DFT results

## Tl2AgGa3Al4S12 [P21], temperature: 150
r2SCAN results
phonon thermal conductivity along the c axis at 150 K from r2SCAN Boltzmann transport calculations: 0.45 W/(m K)

## Li2CdCl4 [P4122, tetragonal]
r2SCAN results
E_f: -1.78 eV atom⁻¹

## Hf2C [R-3m, rhombohedral]
r2SCAN+D4 results
incompressibility: 143 GPa

## Nd3WCr2B12 [Cmmm, orthorhombic], (130) slab
r2SCAN results
surface formation energy: 2.48 J/m2

## W3ReC4 [P-6m2]
r2SCAN results
E_f: -0.13 eV atom⁻¹

## Tl2Ta3NbO11 [C2/c], gap: G0W0, wavelength: 532, pitch: 239, height: 266
r2SCAN with the gap of G0W0@r2SCAN, with independent particles results
532 nm refractive index (RI) of the film: 2.50
imaginary refractive index k of the film at 532 nm: 0.00

## RbBaSb [Pnma, orthorhombic], temperature: 300
Boltzmann equation in PET-MAD, on a structure that the potential relaxed and DFT didn't results
coherence fraction κC/κL at 300 K (MLIP, BTE): 11.00 %
MLIP-BTE ratio of four-phonon to total scattering for heat-conducting modes at T = 300 K: 14.0 %
MFP below which phonons contribute 50% of κ_lat at 300 K (ML potential, BTE): 9.4 nm
κph(300 K) along a from Boltzmann transport with a machine-learned force field: 0.68 W/(m K)
lattice thermal conductivity along the b axis at 300 K from the Boltzmann transport equation with a machine-learning potential: 1.03 W/(m K)
c-axis lattice thermal conductivity at 300 K from the Boltzmann transport equation with a machine-learned potential: 1.01 W/(m K)

## GeAs4 [R-3m, rhombohedral]
r2SCAN results
r.m.s. velocity on the Fermi surface: 14.65 10⁵ m/s
ħω_p,a: 10.75 eV
Drude plasma frequency for E ∥ b: 10.75 eV
Drude plasma frequency for E ∥ c: 10.96 eV

## MoO3 [I23]
r2SCAN+U results
mass per unit volume: 4.47 g/cm³
E_hull (compound itself excluded from the hull): -35 meV/atom
measured: MoO3 (Pnma): density = 4.69 g/cm³ (298 K)

## IrSb [P63/mmc, hexagonal], (20-21) slab
r2SCAN results
work function φ: 4.65 eV

## HfTi2O6 [P42/mnm, tetragonal]
HSE06, of the electrons alone, at long wavelengths results
double refraction: 0.153
refraction index: 2.303

## GdBiV2O8 [I-4m2, tetragonal]
r2SCAN results
E_f: -2.68 eV atom⁻¹

## Al10As4S9 [P63, hexagonal]
r2SCAN+rVV10 results
average volume per atom: 22.4 Å3/atom

## Mg3Sb2 [P-3m1, trigonal], temperature: 300
r2SCAN+rVV10 results
highest principal lattice thermal conductivity (LTC) at 300 K from an r2SCAN phonon BTE calculation: 1.60 W/(m K)
average LTC at 300 K excluding isotope scattering, from r2SCAN Boltzmann transport calculations: 1.58 W/(m K)
relative weight of four-phonon processes in the scattering of heat-conducting phonons at 300 K (r2SCAN Boltzmann transport): 13.0 %
r2SCAN BTE mean free path Λ50 at 50% thermal conductivity accumulation at 300 K: 7.7 nm
lattice thermal conductivity κa at 300 K from r2SCAN BTE calculations: 1.55 W/(m K)
κL along b at 300 K (r2SCAN, phonon BTE): 1.55 W/(m K)
measured: thermal conductivity = 1.55 W/(m K) (single crystal, in the basal plane, steady state below 300 K)

## GeW2O6 [P42/mnm, tetragonal]
r2SCAN+U results
E_f: -1.96 eV atom⁻¹

## RbBa3O2 [Cmcm], (130) surface
r2SCAN results
surface formation energy: 0.13 J/m2

## Zr2Nb2Zn [P4/mmm, tetragonal]
anisotropic Eliashberg theory in r2SCAN results
anisotropic Migdal–Eliashberg critical temperature Tc (r²SCAN, SOC-corrected where applicable): 6.6 K

## MgPd3O4 [Pm-3n, cubic], element: Mg
HSE06, harmonic results
lowest ω_opt(Γ) from HSE06 (< 0 if imaginary): -261 cm⁻¹
ω_max(Γ) (HSE06, no LO-TO splitting): 663 cm⁻¹
phonon ω_min over cell-doubling q (HSE06, < 0 if imaginary): -212 cm⁻¹
largest imaginary phonon frequency (HSE06, given as negative, 0 if none): -261 cm⁻¹
highest HSE06 phonon frequency: 682 cm⁻¹

## V6O13 [C2/m, monoclinic], gap: HSE06, wavelength: 365, period: 100, width: 30, height: 150
r2SCAN+U, with independent particles results
365 nm refractive index (RI) of the film: 2.85
imaginary refractive index k of the film at 365 nm: 0.64

## CoFe2S3 [Imm2, orthorhombic], (011) slab
r2SCAN results
remark: perhaps lowered by a distortion
surface formation energy: 0.77 J/m2

## Ta2WB2 [P4/mbm, tetragonal]
r2SCAN results
r.m.s. velocity on the Fermi surface: 5.15 10⁵ m/s
ħω_p,a: 3.00 eV
Drude plasma frequency for E ∥ b: 3.00 eV
Drude plasma frequency for E ∥ c: 3.75 eV

## LiNb2O4 [P-3m1]
r2SCAN results
incompressibility: 95 GPa

## CdZnS2 [I-42d, tetragonal]
r2SCAN+rVV10 results
mass per unit volume: 4.57 g/cm³
E_hull (compound itself excluded from the hull): 7 meV/atom
cohesive energy of the solid: 3.16 eV atom⁻¹

## KHf2SbS6 [C2/m, monoclinic], temperature: 600, bands: hse06, carriers: electrons, doping: 21
strained cells' stresses (r2SCAN+rVV10) results
longitudinal modulus used as AMSET input: 54 GPa

## LaTaO4 [C2/c]
HSEsol results
high-frequency dielectric constant ε∞: 4.15
frequency of the lowest Γ-point optical mode: 106 cm⁻¹
highest zone-centre phonon wavenumber with the longitudinal-optical (LO) correction: 842 cm⁻¹
Δn(0): 1.79
frequency of the softest polar mode: 142 cm⁻¹
measured: LaTaO4 (monoclinic P21/c): electronic permittivity = 4.63 (ceramic, 300 K, infrared reflectivity fit)

## V3SiN [Cmcm, orthorhombic]
r2SCAN results
shear modulus: 120 GPa
modulus of elasticity in tension: 308 GPa

## Tl2InGaTe4 [I-42m, tetragonal], temperature: 600, bands: hse06, carriers: electrons, doping: 19
r2SCAN's bands fitted to HSE06's (with spin-orbit coupling) results
energy gap Eg of the band structure used, at the HSE06+SOC level: 0.79 eV

## Mg2PtCu [Fm-3m, cubic]
r2SCAN+rVV10 results
magnetization M: 0.00 Bohr magnetons per atom

## La6CuSb2 [Imm2, orthorhombic], no spin
r2SCAN results
E_f: -0.72 eV atom⁻¹

## WB2S4 [R-3m], temperature: 300
Boltzmann equation in r2SCAN+rVV10 results
direction-averaged lattice contribution to the thermal conductivity at 300 K from Boltzmann transport theory at the r2SCAN level: 141.45 W/(m K)
mode-averaged phonon linewidth normalized by frequency at 300 K in r2SCAN with van der Waals corrections: 0.2 %
fraction of the phonon thermal conductivity carried by interband tunneling at 300 K (r2SCAN BTE): 0.00 %

## ErHg2In [Fm-3m, cubic]
LDA results
incompressibility: 83 GPa

## CaAl3 [R-3m]
r2SCAN, from the optical spectrum results
intraband plasma frequency: 4.33 eV